Calculations on ZnMgSi2O6 in C2/c with DFT (PBEsol) yield a mean atomic volume of 14.1 Å3/atom.
Measurements on CaCl2 (Pnnm) find a volume of 28.09 Å³/atom (diffraction). Calculations on orthorhombic CaCl2 in Pnnm with vdW-DF-C09 yield a mean atomic volume of 26.7 Å3/atom.
Calculations on Pt2TiLa in Fm-3m with DFT (PBEsol) (remark: not the ground state) yield a mean atomic volume of 19.6 Å3/atom.
Calculations on NiCo3Si4 in R3 ((0001) plane strained biaxially by -1.5%) with DFT (PBE) yield a mean atomic volume of 10.8 Å3/atom.
With DFT-LDA, we obtain for hexagonal Ge2Sb2Te5 in P-3m1 a mean atomic volume of 28.1 Å3/atom.
With EAM (force field), we obtain for Fe5Co2PdNi2 in P4/mmm (at 6 GPa) a mean atomic volume of 11.4 Å3/atom.
In experiments on Fe (Im-3m), the volume is 11.64 Å³/atom (10 K, diffraction). Calculations on bcc Fe in Im-3m with MEAM (force field) yield a mean atomic volume of 11.7 Å3/atom.
Measurements on unstrained LiNbO3 (R-3c) find a volume of 10.29 Å³/atom (diffraction). Calculations on paraelectric LiNbO3 in R-3c (-1% biaxial strain in the (11-20) plane) with DFT (PBE) yield a mean atomic volume of 10.7 Å3/atom.
Calculations on ZnFe3 in Pm-3m with DFT (PBEsol) yield a mean atomic volume of 11.4 Å3/atom.
Experiment gives SnPtHf (F-43m) a volume of 20.94 Å³/atom (diffraction). With DFT-LDA, we obtain for SnPtHf in F-43m a mean atomic volume of 20.5 Å3/atom.
In experiments on HgY (Pm-3m), the volume is 24.96 Å³/atom (diffraction). With WC, we obtain for HgY in Pm-3m a mean atomic volume of 24.7 Å3/atom.
Calculations on AgNaSe in P4/nmm with DFT (r2SCAN) yield a mean atomic volume of 21.6 Å3/atom.